According to r²SCAN, MgGeF6 [R-3] has an enthalpy of formation of -3.14 eV atom⁻¹. At the PBE level, PbI2 [C2/m] shows an enthalpy of formation of -0.60 eV atom⁻¹. Experiment gives PbI2 (P-3m1) a formation enthalpy of -175.5 kJ/mol (standard enthalpy quoted from a thermochemical table). At the PBE level, FeCoBeSi [P4/nmm] shows an enthalpy of formation of -0.50 eV atom⁻¹. At the r²SCAN level, K2P4O11 [P1] shows an enthalpy of formation of -2.31 eV atom⁻¹. According to r²SCAN, PdSn2 [Cmce] has an enthalpy of formation of -0.33 eV atom⁻¹. Experimentally, PdSn2 (I41/acd) has a formation enthalpy of -150 kJ/mol (at 300 K, by direct drop calorimetry). At the r²SCAN level, Ca3Cu2O4F2 [I4/mmm] shows an enthalpy of formation of -2.61 eV atom⁻¹. At the r²SCAN level, Li2PdPt2O7 [C2/m] shows an enthalpy of formation of -0.97 eV atom⁻¹. According to r2SCANh, Ca2SiS4 [Fd-3m] has an enthalpy of formation of -1.60 eV atom⁻¹. At the PBE level, CsAu5Se3 [Ibam] shows an enthalpy of formation of -0.29 eV atom⁻¹. At the r²SCAN level, AcCdInO4 [Pnma] shows an enthalpy of formation of -2.23 eV atom⁻¹. According to HSEsol, NaLi3TiSe4 [P-43m] has an enthalpy of formation of -1.32 eV atom⁻¹. At the PBE level, La2Fe13Si4 [R3m] shows an enthalpy of formation of -0.25 eV atom⁻¹.